First-principles data

With AM05, we obtain for cubic InCuNi$_2$ in F-43m a D(E) averaged from about 0.2 eV below to about 0.2 eV above E$_F$ of 0.598 states/eV per atom and an average v$_F$ of 5.603 10⁵ m/s.
With GGA-PBEsol, we obtain for B2 YZn in Pm-3m a D(E) averaged from about 0.2 eV below to about 0.2 eV above E$_F$ of 1.159 states/eV per atom, an average v$_F$ of 2.866 10⁵ m/s, a modulus of rigidity (Hill average) of 35.13 GPa, a VRH Young's modulus of 89.74 GPa, an elastic constant C$_{11}$ of 97.25 GPa and an elastic constant C$_{12}$ of 52.16 GPa. As measured, it has a C11 of 94 GPa and a C12 of 46.5 GPa (single crystal, single-crystal measurement).
Calculations on HfNbC2 in P-6m2 with GGA-PBEsol yield a D(E) averaged from about 0.2 eV below to about 0.2 eV above E$_F$ of 0.689 states/eV per atom and an average v$_F$ of 3.065 10⁵ m/s.
With WC, we obtain for tetragonal Cu$_4$PtPdCo$_2$ in P4mm (under 5 GPa) a D(E) averaged from about 0.2 eV below to about 0.2 eV above E$_F$ of 0.722 states/eV per atom, a spin polarisation in the vicinity of the Fermi level of -48.45 % and a largest on-site spin moment of 1.729 μB.